First-principles data

| formula | symmetry | system | experimental value | functional | bulk modulus [GPa] |
|---|---|---|---|---|---|
| Pb2Se3Sn | P-3m1, no. 164 | lattice fixed to that of Pb2SnS3 | - | PBE | 72 |
| Al2Ga3InP6 | P3m1, no. 156 | - | - | PET-OMAD-S (machine-learned potential) | 77 |
| Ge3Mo | Pm-3n, no. 223 | - | - | PET-OMat-S (machine-learned potential) | 119 |
| SrCeO3 (strontium cerate) | P3m1, no. 156 | - | SrCeO3 (orthorhombic perovskite): bulk modulus = 110.1 GPa (second-order Birch-Murnaghan fit, high-pressure powder diffraction) | PBEsol+U | 113 |
| TiRuNiAl | P4mm | - | - | PET-OMat-S (machine-learned potential) | 177 |
| antifluorite magnesium germanide | - | - | bulk modulus = 54.6 GPa (single crystal, from measured single-crystal elastic constants) | PET-MAD-S 1.6+D3(BJ) (machine-learned potential) | 58 |
| K4TiSe4 | P-43m | - | - | PBEsol | 18 |
| Ga5InP6 | P3m1, no. 156 | - | - | GFN1-xTB (tight binding) | 71 |
| C3Ge3Si4Sn2 | P3m1, no. 156 | - | - | PET-OMAD-S (machine-learned potential) | 102 |
| C3Si7 | R3m, no. 160 | - | - | BLYP | 103 |
| ScInN2 | P4/mmm | - | - | r2SCAN | 198 |
| Sr2NbZrO6 | P4/mmm | - | - | SevenNet-0 (machine-learned potential) | 157 |
| InN6Sc5 | C2/m, no. 12 | - | - | PBEsol | 207 |
| RuIrNi | I4mm | - | - | PET-OMat-S (machine-learned potential) | 264 |
| GaIn2S3 | Immm, no. 71 | - | - | PET-MAD-S 1.6 (machine-learned potential) | 47 |
| GeTeZr | P4/nmm, no. 129 | - | - | LDA | 99 |
| HgSeTeZn | R3m, no. 160 | - | - | PET-MAD-S 1.6 (machine-learned potential) | 47 |
| INa3S | Pm-3m, no. 221 | - | - | PBE | 19 |
| As3BGaIn | P3m1, no. 156 | - | - | SevenNet-0 (machine-learned potential) | 61 |
| Li2NaPb | Fm-3m | - | - | PBEsol | 24 |
| CIn2O | P3m1, no. 156 | - | - | PBE | 96 |
| Al3PAsSb | Imm2 | - | - | PET-MAD-S 1.6+D3(BJ) (machine-learned potential) | 66 |
| B1 potassium bromide | - | - | bulk modulus = 15.55 GPa (298 K, adiabatic) | PBE+D3(BJ) | 16 |
| MoO4W | P-6m2, no. 187 | - | - | PBE+D3(BJ) | 107 |